Calculated properties

the cobalt nickel boride CoNi₇B₄ (Amm2) (ε_[001] = +1%, uniaxial) was studied in PBEsol, where its net spin moment equals 0.0 μB/atom.
C₁₄H₂₄N₂NiO₁₅P₄ (C2/c) was studied in SCAN+rVV10, where its net spin moment equals 0.0 μB/atom.
Within r2SCAN, the Cr-Mn-Ni compound CrMn₂Ni (Fm-3m) (remark: doubtful) is found to have a net spin moment of 2.4 μB/atom.
Fe13Ni (Amm2) (-1.5% biaxial strain in the (100) plane) was studied in PBEsol (remark: doubtful), where its net spin moment equals 0.1 μB/atom.
Within PBEsol, hexagonal close-packed Ni (remark: doubtful) is found to have a net spin moment of 0.6 μB/atom. As measured, Ni (fcc, Fm-3m) has a saturation moment per atom of 0.61 μB (0 K).
Within HSE06, the Ti-Co compound TiCo (Pm-3m) (uniaxial ε_[111] = -3.6%, ε_⊥ = 0) (remark: doubtful) is found to have a net spin moment of 0.4 μB/atom.
Within r2SCAN, MnNiSb2 (P-3m1) (remark: not the ground state) is found to have a net spin moment of 1.0 μB/atom.
the Mn-Co-Sn compound Mn₂CoSn (F-43m) was studied in OFR2, where its net spin moment equals 1.9 μB/atom. Measurements on it find a saturation moment per atom of 0.745 μB (polycrystal, 5 K, SQUID).
Within PBEsol, the hafnium zirconium chromium nitride HfZrCr₆N₈ (Fmmm) (remark: not the ground state) is found to have a net spin moment of 1.0 μB/atom.
alpha-O (initially C2/m) was studied in HSE06+D3(BJ), where its net spin moment equals 1.0 μB/atom.
Within PBEsol, the Co-Cu-Ti compound Co₅CuTi₆ (Cmmm) (-2% equibiaxial strain in (100)) (remark: doubtful) is found to have a net spin moment of 0.2 μB/atom.
TiMnCo6 (P4/mmm) (+1.5% biaxial strain in the (001) plane, other dimensions held) was studied in v2-sregTM, where its net spin moment equals 1.1 μB/atom.
Within PBEsol+U, the magnesium manganese tungsten oxide MgMnW₂O₈ (P2) (magnetic moments in a 120° spiral) is found to have a net spin moment of 0.0 μB/atom.
the Np-Ni-Pb compound NpNi₂Pb₂ (I4/mmm) was studied in HLE17, where its net spin moment equals 0.0 μB/atom.
CuCo3Al2 (P4/mmm) was studied in HISS, where its net spin moment equals 0.6 μB/atom.
Within SOGGA11, VTe2 (P63mc) (at 2 GPa) (remark: doubtful) is found to have a net spin moment of 0.0 μB/atom.